formula; space group; case; method; remark; valence band maximum below the vacuum level [eV]; lab value
(11-20)-oriented trigonal Sc3HfC2Sb2 surface; No. 156; 6.7 Å thick film; HSE06; -; 3.58; -
(100)-oriented tetragonal Fr2MoOCl5 surface; No. 107; 3.6 Å thick film; r2SCAN; -; 5.73; -
(010)-oriented monoclinic RbGeF2Cl surface; No. 11; 15.0 Å thick film; optB88-vdW; -; 6.04; -
(100)-oriented monoclinic Mg3Hf2TiN6 surface; No. 12; 19.8 Å thick film; PBEsol; -; 3.98; -
(11-20)-oriented epsilon-indium sulfide surface; -; 9.9 Å thick film; HSE06; -; 6.84; -
(110)-oriented orthorhombic ordered InSe0.5S0.5 surface; No. 31; 11.4 Å thick film; HSE12; -; 6.16; -
monoclinic ordered WSe1.5Te0.5; No. 6; sheet, 1L; LDA; doubtful; 5.44; -
(11-20)-oriented trigonal TlCrOsO6 surface; No. 149; 5.1 Å thick film; PBEsol; -; 6.07; -
SiBiTe3; -; sheet; PBEsol; -; 5.29; -
TiSiO4; P21/c; (001) surface, 9.5 Å film; HISS; -; 8.15; -
(100)-oriented tetragonal Cs2GeI4 surface; No. 139; 8.7 Å thick film; HSEsol; -; 5.14; -
tetragonal CdAs2 (cadmium diarsenide); No. 92; (001) surface plane, 15.4 Å thick film; WC; -; 4.52; -
(110)-oriented monoclinic ordered PbSn2S1.5Se1.5 surface; No. 10; 7.2 Å thick film; PBEsol; -; 4.92; -
(110)-oriented monoclinic RuOsTe4 surface; No. 10; 12.8 Å thick film; PBEsol; -; 4.58; -
K2GeF6; Fm-3m; (110) surface, 5.8 Å film; HSE06; -; 10.13; -
orthorhombic CuInS2 (copper indium sulfide); No. 33; (010) surface plane, 11.6 Å thick film; OFR2; -; 5.01; CuInS2 (I-42d): ionisation energy = 5.05 eV
CaAl2Te4; -; (100) film, approximately 12 Å thick, indexed in the unit cell of the ordered structure; MS-B86bl; -; 5.68; -
Li9BiSb2; Immm; (001) surface, 13.9 Å film; TASK; -; 3.67; -
(11-20)-oriented trigonal CsSnSbBr6 surface; No. 149; 7.4 Å thick film; vdW-DF-cx; -; 6.39; -
triclinic CoSb2F12 (cobalt(II) hexafluoroantimonate); No. 2; sheet, 1L; rVV10; -; 8.20; -
Sb2OS2; Cmc21; (110) surface, 14.8 Å film; r2SCAN; -; 5.82; -
(010)-oriented orthorhombic BaMg2S3 surface; No. 71; 5.2 Å thick film; WC; -; 5.18; -
(11-20)-oriented trigonal GaAl2N2P surface; No. 156; 5.0 Å thick film; HISS; -; 5.82; -
BeHgZn2S4; R3m; (11-20) surface, 7.5 Å film; PBEsol; -; 6.00; -
(100)-oriented tetragonal Fr2PtH2 surface; No. 139; 4.4 Å thick film; HSE06; -; 2.80; -
(001)-oriented tetragonal Sc4CSn2 surface; No. 139; 7.4 Å thick film; MS0; -; 3.80; -
(010)-oriented orthorhombic Lu2S2Te surface; No. 71; 13.1 Å thick film; PBEsol; -; 5.38; -
(11-20)-oriented rhombohedral NaLuSe2 surface; No. 166; 4.0 Å thick film; r2SCAN+SOC; -; 5.84; -
SnSe; P21/m; sheet, 2 layers; r2SCAN+rVV10; doubtful: the cells may differ in a second way, such as a distortion that only some of them made, so their differences needn't come from the stated change; 4.64; SnSe (orthorhombic (GeS-type, Pnma)): ionisation energy = 4.92 eV ((100) face, XPS secondary cut-off)
monoclinic ZrF4 (zirconium tetrafluoride); No. 14; (001) surface plane, 7.7 Å thick film; PBEsol; -; 10.11; -
(010)-oriented monoclinic Cu2CdSiS3Se surface; No. 8; 11.6 Å thick film; r2SCAN+D3(BJ)-ATM; -; 5.71; -
Rb3Bi; -; (110) film, about 10 Å thick, with potassium in place of the outermost rubidium; r2SCAN; -; 2.83; -